r²SCAN+U gives Mn2Na7Cl9F2 (C2/m) a volume of 21.7 Å³ per atom.

DFT-PBE gives TiCrK2N4 (I-4) a magnetic moment of 0.00 μB per atom.

DFT-r2SCAN gives LuSbO4 (I41md) a magnetic moment of 0.00 μB per atom.

DFT-r2SCAN gives LuGaO3 (R3c) a magnetic moment of 0.00 μB per atom.

As measured, NiAs (P63/mmc) has a formation enthalpy of -72 kJ/mol (hexagonal, 298 K). r²SCAN+rVV10 predicts that nickeline (nickel arsenide) has a formation energy of -0.31 eV per atom.

r²SCAN+rVV10 predicts that InAlSe2 (I4/mcm) has a density of 4.96 g/cm³, a cohesive energy of 3.78 eV/atom and a states at Fermi level of 0.053 per eV per atom.

In experiments on Bi2O2Se (I4/mmm), the electronic permittivity is 13.3 (single crystal, in the basal plane, infrared reflectivity fit). DFT-r2SCAN predicts that bismuth oxyselenide (Bi2O2Se) (I4/mmm) has an electronic permittivity by r2SCAN of 10.95.

DFT-PBE gives HfCs2O3 (Cmcm) a volume of 22.2 Å³ per atom.

DFT-PBE predicts that Sn2Hf5S12 (C2/m) has a volume of 30.6 Å³ per atom.

DFT-r2SCAN predicts that Ti2NiIr (Fm-3m) has a density of 10.15 g/cm³, a cohesive energy of 5.96 eV/atom and a states at Fermi level of 0.87 per eV per atom.

DFT-PBEsol predicts that ZrMgN2 (I41/amd) has a theoretical least direct gap of 0.50 eV.

DFT-r2SCAN predicts that Ir2EuGe2 (I4/mmm) has a shear modulus of 80 GPa and a Young's modulus of 198 GPa.